Simulation summary

SOGGA predicts that CoPt<sub>3</sub>Si<sub>8</sub> (space group Cmmm, orthorhombic) has a volume of 15 Å^3/atom. DFT (PBEsol) gives LuTaC<sub>2</sub> (space group R-3m, rhombohedral) an electronic DOS in a window of about ±0.2 eV centered on the Fermi energy of 0.161 states/eV per atom, a ⟨v<sub>F</sub>⟩ of 5.417 10⁵ m/s, a Voigt–Reuss–Hill shear modulus of 178.9 GPa, a Hill-averaged Young's modulus of 428.2 GPa, a stiffness matrix element C11 of 477.1 GPa and a stiffness matrix element C12 of 110.8 GPa. optB88-vdW predicts that Sn<sub>3</sub>S<sub>5</sub>Te (space group P3m1, trigonal) has a volume of 25 Å^3/atom. DFT (PBEsol) predicts that LiF has a volume of 8 Å^3/atom. In the lab, it shows a volume of 8.17 Å³/atom (diffraction).